| Crystal | Space group | System | experiment | Theory | Remark | Result |
|---|---|---|---|---|---|---|
| Fe₄MnKCsO₉ | Cmcm | - | - | r2SCANh | - | computed Eg (direct) 2.26 eV; calculated density 4.65 g/cc |
| aluminum molybdenum oxide AlMoO₄ | C2/m | - | - | r²SCAN | - | calculated density 5.26 g/cc; formation energy with respect to competing phases 0 meV atom⁻¹; cohesive energy per atom 6.04 eV per atom |
| magnesium nickel manganese oxide Mg₃NiMn₂O₆ | P3̄m1 | transition: Néel | - | r2SCAN+U fit to orders | - | Curie–Weiss temperature ΘCW from exchange parameters fitted to magnetic orderings -320 K |
| LiYSe2 | P63mc | - | - | GGA-PBE | - | calculated density 4.51 g/cc; cohesive energy per atom 4.46 eV per atom |
| alpha-MnSe | Fm3̄m | start: HSE06 | - | spin-polarised G₀W₀@HSE06 | - | energy of the lowest unoccupied d state relative to the CBM (G0W0 on HSE06) 0.44 eV |
| calcium rhenium oxide CaRe₂O₈ | I4̄ | - | - | r²SCAN | - | V/N 15 Å^3/atom |
| V₂LaOF₅ | Fdd2 | - | - | r²SCAN | - | maximum magnetic moment on an individual atom 2.16 μB; net magnetization 0.00 T; energy gain of the FM state over the most stable alternative spin configuration -72 meV per magnetic atom |
| VSiF₆ | P3̄1c | - | - | r2SCAN+U | - | calculated density 3.63 g/cc; formation energy with respect to competing phases 8 meV atom⁻¹ |
| Mn2VCl6 | P-31m | - | - | r2SCAN+U+rVV10 | - | magnetic moment 0.8 Bohr magnetons per atom |
| Al₃BN₄ | Pmn2₁ | - | - | r²SCAN | - | V/N 9 Å^3/atom |
| silver cadmium tin selenide Ag₂CdSnSe₄ | Pmn2₁ | - | - | HSE | - | computed VBM–CBM gap 0.8 eV |
| cesium mercury chloride Cs₂HgCl₄ | I4/mmm | - | - | DD-r2SCANH with spin-orbit coupling | - | computed VBM–CBM gap 4.0 eV |
| potassium nickel fluoride KNiF₄ | P4/mmm | - | - | r2SCAN+U | the magnetic order is undecided | magnetic moment 0.2 Bohr magnetons per atom |
| CdIn2Se4 | P-42m | - | - | r²SCAN | - | enthalpy of formation -0.7 eV per atom |
| magnesium chromium oxide MgCr₂O₄ | Fd3̄m | - | volume 10.32 Å³/atom (293 K, diffraction) | r2SCAN+U, at 300 K with vibrations | - | atomic volume at 300 K with phonon contributions (r2SCAN+U) 10.48 Å^3/atom |
| nickel palladium oxide Ni₂PdO₃ | P3̄m1 | - | - | r2SCAN+U | - | enthalpy of formation -0.9 eV per atom |
| natroxalate (Na₂C₂O₄) | - | - | - | HSE | - | computed Eg (direct) 5.16 eV |
| vanadium aluminum boride V₂AlB₆ | P6/mmm | - | - | GGA-PBE | - | enthalpy of formation -0.5 eV per atom |
| francium aluminum chloride Fr₃AlCl₆ | P2₁/m | - | - | r2SCAN+rVV10 | - | calculated density 4.40 g/cc; formation energy with respect to competing phases 39 meV atom⁻¹ |
| double perovskite AuBiCs₂Br₆ | - | - | - | r²SCAN | - | magnetic moment 0.0 Bohr magnetons per atom |
| barium lanthanum arsenide Ba₃La₂As₄ | P6₃/mcm | - | - | r²SCAN | - | calculated density 5.39 g/cc; formation energy with respect to competing phases 397 meV atom⁻¹; cohesive energy per atom 3.99 eV per atom; density of states at the Fermi level 0.10 per eV per atom |
| potassium lithium lutetium telluride KLiLu₂Te₄ | R3̄m | - | - | HSE | - | computed VBM–CBM gap 1.8 eV |
| Na2OH6F6 | P21/c | - | - | r2SCAN+rVV10 | - | enthalpy of formation -2.0 eV per atom |
| CaCdO2 | I41/amd | (001) surface, against: water | - | r²SCAN | - | ionization energy (IE) calculated with a semilocal XC functional 4.36 eV; electron affinity Eea calculated with a semilocal XC functional 2.60 eV |